We ran rev-vdW-DF2 on Cl2MnO2Sn2 (C2/m, monoclinic) (parallel spin alignment) and found that its net moment is 0.7 μB per atom. When eriochalcite (Cl2CuH4O2) (under 2.5 GPa pressure) is calculated with HSE06+D3(BJ), the computed band gap is 3.3 eV. When Al5NPAs3 (R3m) (at 3 GPa) is calculated with r2SCAN meta-GGA, the volume is 19 Å³ per atom. We ran MS2 on magnesium germanium phosphide (I-42d, tetragonal) (under 1.5 GPa pressure) and found that its volume is 22 Å³ per atom. We ran PBEsol+D3(BJ) on MgS4Se2Zn5 (P3m1, trigonal) (under 4 GPa pressure) and found that its computed band gap is 1.9 eV. When BaIrPtS6 (P312) is calculated with MACE-MPA-0 (machine-learned potential), the lowest optical phonon at the zone centre (negative if imaginary) is -28.65 cm⁻¹. When Li2SiO3 (Cmc21) (+3.6% uniaxial strain along [010], other dimensions held) is calculated with DFT-LDA, the computed smallest direct gap is 5.403 eV. We ran r²SCAN0 on Lu2NbO8V (I-4m2, tetragonal) and found that its computed band gap is 6.1 eV. We ran DD-r²SCANH on C6H6O7 (P212121) (at 1.5 GPa) and found that its computed smallest direct gap is 8.801 eV. When Cr2Ru (P-3m1) is calculated with GGA-PBEsol (remark: doubtful), the net moment is 0.4 μB per atom. When Cd4Hg2S3Se3 (P3m1, trigonal) (in the unit cell of Hg2Zn4S3Se3) is calculated with r²SCANh, the computed smallest direct gap is 1.216 eV. When SnTe (Pnma) (+2.4% biaxial strain in the (100) plane, other dimensions held) is calculated with HSE06 hybrid DFT, the computed smallest direct gap is 1.020 eV. In experiments on unstrained SnTe (Fm-3m), the band gap is 0.2 eV. When MoZn5 (P-62m, hexagonal) is calculated with HISS, the density of states within about 0.2 eV of the Fermi level is 0.331 states/eV per atom. We ran r2SCAN meta-GGA on HgMgZr (P4/nmm, tetragonal) (in the unit cell of MgZrZn) and found that its density of states within about 0.2 eV of the Fermi level is 0.480 states/eV per atom. We ran GGA-PBEsol on ZrNbW4Cr2N4 (I4mm) (-1.2% uniaxial strain along [001]) and found that its volume is 11 Å³ per atom. We ran HSE06+D3 on C5H3BrN2O2 (P1) (at 4 GPa) and found that its onset of strong absorption (10 per μm) is 3.238 eV, its reflectance at 589 nm is 11.87 %, its refractive index at 589 nm is 2.051, its extinction coefficient at 589 nm is 0.000, its refractive index at 193 nm is 1.780 and its extinction coefficient at 193 nm is 0.668.